DFT results

monoclinic WSeS (No. 12), C2/m-type order, 55% pairs of dissimilar atoms by GFN1-xTB (tight binding) (remark: doubtful: it relaxed to a cell whose proportions differ from the given one's by over 8%) => total energy with respect to the C2/m configuration with 65% unlike-atom pairs 2.872 meV atom⁻¹
tetragonal UMn2Ge2 (No. 139), biaxial ε∥ = +2.4%, (001) plane by HISS (remark: doubtful) => strain energy Es 8.915 meV atom⁻¹, average in-plane stress (tensile positive) 3.115 GPa
hexagonal Zr3Rh2Ga4 (No. 174) by PET-OMAD-S (machine-learned potential) => volume per atom 16.8 Å³/atom
monoclinic NaAuH2S2 (No. 6) by PBE0 => theoretical band gap Eg 2.85 eV
Al2TeS4 (C2/m), +1.5% shear strain between [010] and [100] by HSE06+D3 => theoretical direct gap Eg,dir 2.654 eV, reciprocal of the direction-averaged inverse hole effective mass 0.964 mₑ, strain energy Es 0.058 meV atom⁻¹, shear stress σs 0.045 GPa
hexagonal Fe6BSi2 (No. 189), biaxial ε∥ = +3%, (0001) plane by DFT (r2SCAN) => out-of-plane strain ε⊥ for the (0001) orientation -3.374 %
tetragonal TiNbN2 (No. 123) by hybrid DFT (HSE06) => theoretical band gap Eg 0.00 eV
monoclinic ZrMoWO8 (No. 8), +0.75% [010] uniaxial strain by SevenNet-0 (machine-learned potential) => strain energy Es 0.187 meV atom⁻¹, uniaxial stress (+ tensile, − compressive) 0.479 GPa
H-type La2Si2O7 (No. 2), +0.75% [010] uniaxial strain by DFT (PBEsol) => static dielectric constant κ 15.2
Bi3S4 (R-3m), +1.6% biaxial strain in the (0001) plane by DFT-LDA => mean density of states in a window of roughly ±0.2 eV centred on EF 0.349 states/eV per atom, strain energy Es 3.153 meV atom⁻¹, average in-plane stress (tensile positive) 1.482 GPa
nevskite (BiSe) (No. 164) by r2SCAN+D3(BJ) => volume per atom 30.0 Å³/atom [expt.: BiSe (Fm-3m): volume = 26.87 Å³/atom (diffraction)]
trigonal Nb4Ge2BC (No. 149) by OFR2 => mean density of states in a window of roughly ±0.4 eV centred on EF 0.420 states/eV per atom
hexagonal PtAu5 (No. 189), -2% [1-100] uniaxial strain by DFT (PBEsol) (remark: doubtful) => strain energy Es 3.812 meV atom⁻¹
tetragonal TaAgCu (No. 129) by PET-OMat-S (machine-learned potential) => elastic stiffness coefficient c11 210.8 GPa, elastic stiffness coefficient c12 108.8 GPa, elastic stiffness coefficient c13 106.1 GPa, elastic stiffness coefficient c33 164.6 GPa, elastic stiffness coefficient c44 48.72 GPa
rhombohedral LaCr2AlO6 (No. 146) by r2SCAN+rVV10 (remark: not the ground state) => volume per atom 10.7 Å³/atom
monoclinic SnPbSSe (No. 10) by DFT (PBEsol) => volume per atom 25.9 Å³/atom